First-principles data

[PBEsol] double perovskite Ba2ScNbO6 (Fm-3m), Sr substituting for Sc, 1 in 4: calculated largest spacing between adjacent energy levels near the Fermi level = 2.630 eV, calculated HOMO-LUMO energy gap ΔEHL = 0.000 eV
[LDA] tetragonal ZrO2, bismuth atom occupying a zirconium lattice site, 1 of 8 replaced: net spin magnetisation per cell = 1 Bohr magnetons, largest atomic spin magnetic moment = 0.118 Bohr magnetons
[PBE] NiAs-type PtBi (P63/mmc): average vF = 8.813 10⁵ m/s
[PET-OMat-S (machine-learned potential)] ordered Hf0.5Ti0.5O2 (I-4m2, No. 119): volume = 13 Å3/atom
[PBE] ordered Hf0.5Zr0.5SiO4 (I-4m2, No. 119), neutral silicon-site vacancy (site 2 of 2), 36-site supercell: mean outward relaxation of the nearest neighbours around the defect = 0.076 angstrom, greatest distance moved by any host atom = 0.102 angstrom
[PBE] Si2CGe (11-20) surface (R3m, No. 160), t_film = 10.0 Å (remark: doubtful): DOS within ~0.2 eV of EF = 0.329 states/eV per atom
[rSCAN] ordered Hf0.6Zr0.4S2 (C2/m, No. 12), freestanding sheet, 1 monolayer: ionization energy = 6.7 eV
[LAK] stishovite (SiO2) (P42/mnm, No. 136), (001) surface plane, t_film = 9.4 Å: CBM depth below vacuum = 3.8 eV; vs lab value: SiO2 (amorphous): electron affinity = 0.9 eV (300 K, approximate)
[PBE] ordered AlTa0.5Nb0.5O4 (P2, No. 3): E_f = -2.9 eV atom⁻¹
[MACE-MPA-0 (machine-learned potential)] SnSi2O6 (C2, No. 5), aluminum atom occupying a tin lattice site, 1 of 4 replaced: ΔE_sub = -2.8 eV
[PBE] body-centered cubic Mo (111) surface, t_film = 4.5 Å (remark: doubtful): E_vac − EF = 3.9 eV; vs lab value: work function = 4.4 eV (single crystal, (111) face, thermionic emission)
[r²SCAN+D3(BJ)] Sn3ZnO4 (Pmm2): hole effective mass (harmonic mean over directions) = 0.544 mₑ